DFT results

DFT (PBEsol) run on AgSnBi (Fddd), cell parameters taken from AuSnBi finished: mean distance to the nearest neighbour = 2.954 Å, mean distance from the Ag site to its 10 nearest neighbours = 3.016 Å
PBEsol+SOC run on VPd5As (P4/mmm) finished: density of states within about 0.2 eV of the Fermi level = 0.836 states/eV per atom, largest spin moment on one atom = 1.584 μB, largest orbital moment on one atom, in size = 0.025 μB
PBEsol+SOC run on Ni3In2 (P-3m1) finished: density of states within about 0.2 eV of the Fermi level = 0.815 states/eV per atom
DFT (r2SCAN) run on LaYbSe2S (Cmc21), +1.5% strain applied along the [010] axis finished: volume = 26.0 Å³ per atom
TM run on SbAs3Te6 (P21/m), +3.6% biaxial strain in the (001) plane, other dimensions held finished: calculated band gap = 0.40 eV
DFT-LDA run on RuCo4Ir3 (Pmmm) finished: calculated band gap = 0.00 eV
PBEsol+DMFT run on Sc2Ni2Zn (Immm), under 2 GPa pressure finished: calculated band gap = 0.00 eV
r2SCAN+D4 run on C10H2F4O2Te (P-1) (remark: doubtful: it includes the strain energy of another functional's geometry) finished: formation energy = -0.42 eV per atom
DFT (PBEsol) run on SrAg2Hg6 (Immm) finished: volume = 24.3 Å³ per atom
DFT (r2SCAN) run on ScCoZn (Imma) finished: density of states within about 0.2 eV of the Fermi level = 0.638 states/eV per atom
DFT (PBEsol) run on La4PdO7 (C2/m), -0.5% strain applied along the [001] axis finished: energy relative to the unstrained cell = 0.158 meV/atom, uniaxial stress, positive in tension = -0.603 GPa
rigid-ion Morse (force field) run on ZrGeO4 (Cmmm) finished: bulk modulus = 275 GPa; vs experimental value: ZrGeO4 (I41/a): bulk modulus 238 GPa (high-pressure angle-dispersive powder X-ray diffraction)